Q: What does DFT-PBEsol give for C1 Ca1 N2 (R-3m) (-0.5% equibiaxial strain in (0001)) (remark: without LO-TO splitting)?
A: The top optical phonon is 2077 cm⁻¹.
In experiments on unstrained C1 Ca1 N2 (R-3m), the highest zone-centre phonon is 2031 cm⁻¹ (powder, IR absorption).

Q: What does PET-OMAD-S (machine-learned potential) give for Mo1 Ni1 Ti2 (Fm-3m) (remark: without LO-TO splitting)?
A: The top optical phonon is 257 cm⁻¹.

Q: What does DFT-r2SCAN give for hcp Ir (P = 10 GPa) (remark: without LO-TO splitting)?
A: The top optical phonon is 215 cm⁻¹.

Q: What does DFT-PBE give for Al1 In1 S3 (R32) (remark: without LO-TO splitting)?
A: The top optical phonon is 352 cm⁻¹.

Q: What does PBEsol+D3(BJ) give for Ca3CSe (Pm-3m) (remark: without LO-TO splitting)?
A: The top optical phonon is 403 cm⁻¹.

Task: estimate the GFN1-xTB (tight binding) result for 2H-WS2 (remark: without LO-TO splitting).
Answer: top optical phonon 450 cm⁻¹
Measurements on WS2 (P63/mmc) find a highest zone-centre phonon of 438.3 cm⁻¹ (powder, 300 K, infrared reflectance).

Q: What does EAM (force field) give for B2 AlNi (Pm-3m) (+3% biaxial strain in the (111) plane) (remark: without LO-TO splitting)?
A: The top optical phonon is 335 cm⁻¹.

Q: What does DFT-PBE give for InGaAl2N4 (P-42m) (remark: without LO-TO splitting)?
A: The top optical phonon is 654 cm⁻¹.